Calculated properties

## monoclinic Hf8O15F2 (C2/c, monoclinic)
r2SCAN meta-GGA results
particle elongation (Gibbs–Wulff construction): 1.08
Wulff shape flatness: 1.69
surface area fraction of the dominant form on the equilibrium crystal shape: 42 %
average surface energy of the equilibrium crystal shape: 1.08 J/m^2
E_form (5 nm NP): -3.681 eV atom⁻¹
Wulff crystal sphericity: 0.85

## monoclinic Rb3TlCu2Nb2O2Te6 (P2_1, monoclinic)
DD-r²SCANH with spin-orbit coupling results
Eg^dir − Eg (DD-r2SCANH): 0.04 eV

## tetragonal MgCuGa2 (P4/mmm, tetragonal)
r2SCAN meta-GGA results
ΔEf: -0.1 eV atom⁻¹

## tetragonal NaBa5(BO3)3Te (I4cm, tetragonal)
HSE06 hybrid DFT results
magnetic moment: 0.0 μB per atom

## cubic MoZn12(310) (Im-3, cubic)
r2SCAN meta-GGA results
E_vac − EF: 4.3 eV

## cubic tin tetraiodide (SnI4) (Pa-3, cubic)
HSE06+D3 results
computed direct band gap: 2.77 eV
computed energy gap including spin-orbit interaction: 2.41 eV
ρ: 4.90 g/cm3
formation energy ΔEcp relative to the most competing phases: -79 meV/atom
measured: density = 4.5 g/cm³ (cubic); SnI4 (Pa-3): optical gap = 2.6 eV (film, UV-vis absorption)

## monoclinic K6TaNb5O18 (Pm, monoclinic)
r2SCAN meta-GGA results
volume: 13 Å³ per atom

## tetragonal Li3Al3Sb4 (P-42m, tetragonal)
r²SCAN+rVV10 results
volume: 25 Å³ per atom

## Pd2Ir3Te9 (Cmcm)
r2SCAN meta-GGA results
ρ: 9.32 g/cm3
formation energy ΔEcp relative to the most competing phases: 126 meV/atom
E_coh per atom: 3.79 eV atom⁻¹
DOS at the Fermi level: 0.52 per eV per atom

## monoclinic aluminum oxide hydroxide (AlO(OH)) (P2_1/m, monoclinic)
r²SCAN+rVV10 results
ρ: 3.21 g/cm3
formation energy ΔEcp relative to the most competing phases: 32 meV/atom
E_coh per atom: 5.46 eV atom⁻¹
measured: AlO(OH) (diaspore, Pnma): density = 3.44 g/cm³ (single crystal)

## ScZr4N (C2/c)
r2SCAN meta-GGA results
computed VBM–CBM gap: 0.0 eV

## rhombohedral tricalcium tungstate (Ca3WO6) (R3, rhombohedral), gap: HSE06, wavelength: 589, thickness: 500
an independent-particle absorption spectrum (r²SCAN, shifted to HSE06's gap) results
computed optical absorption edge minus bandgap: 0.07 eV
refractive index at 589 nm: 2.01
589 nm birefringence: 0.022

## tetragonal silicon diselenide (SiSe2) (I-42d, tetragonal)
r2SCAN meta-GGA results
ΔEf: -0.5 eV atom⁻¹
measured: SiSe2 (phase not stated): formation enthalpy = -177.6 kJ/mol (single crystal, 298.15 K, fluorine combustion calorimetry)

## orthorhombic Cr8PaSn7GeAs7O48 (Cmm2, orthorhombic)
HSE06 hybrid DFT results
ρ: 6.31 g/cm3
formation energy ΔEcp relative to the most competing phases: 54 meV/atom

## rhombohedral RuRh4Pd2(0001) (R-3m, rhombohedral)
GGA-PBEsol results
specific surface energy: 1.6 J/m^2

## monoclinic TlAg15Mg8Ge8Se32 (P2, monoclinic)
HSEsol results
magnetic moment: 0.0 μB per atom